crystal; space group; case; theory; remark; result; experimental value
C22H18B2; #14; at 8 GPa; r2SCAN0; -; calculated band gap 3.0 eV; -
RuInO4; P21/c; -; SOGGA; -; "density of states within about 0.4 eV of the Fermi level 0.609 states/eV per atom; spin polarisation near the Fermi level -3.72 %; largest spin moment on one atom 0.795 μB"; -
Li2InScSSe3; P1; -; PET-OMat-S (machine-learned potential); without LO-TO splitting; highest zone-center phonon frequency 330 cm⁻¹; -
MnPtFeSn; #216; at 4 GPa; PET-OMat-S (machine-learned potential); -; volume 15 Å³ per atom; -
Föppl-structure dilithium peroxide; -; -; DFT-HSE06; -; volume 8 Å³ per atom; volume 8.37 Å³/atom (diffraction)
B1 rubidium fluoride; -; +2% uniaxial strain along [110]; GLLB-SC; -; calculated band gap 11.3 eV; unstrained RbF (Fm-3m): band gap 10.3 eV
Cd4SSe2Te; I-42m; -; DFT-PBEsol; -; volume 29 Å³ per atom; -
Pb3HgTe4; #166; -; PET-MAD-S 1.6 (machine-learned potential); without LO-TO splitting; highest zone-center phonon frequency 114 cm⁻¹; -